DFT results

[rev-vdW-DF2] TiHf4SSe9 in Cm: average volume per atom = 23.9 Å³ per atom
[PBEsol+D3(BJ)] CuBaPTe4 in I-4 (remark: doubtful: it relaxed to a cell whose proportions differ from the given one's by over 8%): average volume per atom = 32.7 Å³ per atom
[r2SCAN meta-GGA] InZn6SrBa in P3m1: average volume per atom = 22.1 Å³ per atom
[SevenNet-l3i5 (machine-learned potential)] PtCo in P-3m1, +0.5% biaxial strain in the (0001) plane (remark: doubtful: it relaxed to a cell whose proportions differ from the given one's by over 8%): average volume per atom = 14.1 Å³ per atom; vs experiment: unstrained PtCo (P4/mmm): volume = 13.34 Å³/atom (diffraction)
[DFT (PBEsol)] PdPtMoSi3 in P4mm, at 20 GPa: average volume per atom = 12.8 Å³ per atom
[MACE-MPA-0 (machine-learned potential)] TaCoGe in P4222: average volume per atom = 16.1 Å³ per atom
[DFT (PBEsol)] Fe5Si in P-62m, +1% biaxial strain in the (0001) plane: average volume per atom = 10.3 Å³ per atom
[GFN1-xTB (tight binding)] W3Se4STe in Cm, at 4 GPa: average volume per atom = 17.6 Å³ per atom
[MACE-MPA-0 (machine-learned potential)] BiHf2Sb3 in Fmm2: average volume per atom = 24.6 Å³ per atom
[r²SCAN+D3(BJ)] V3O4Se2 in P3m1 (remark: doubtful): average volume per atom = 12.9 Å³ per atom
[rev-vdW-DF2] Mn2TiSe6 in P-3m1, at 2 GPa: average volume per atom = 19.4 Å³ per atom
[r2SCAN meta-GGA] α-sodium azide: average volume per atom = 13.8 Å³ per atom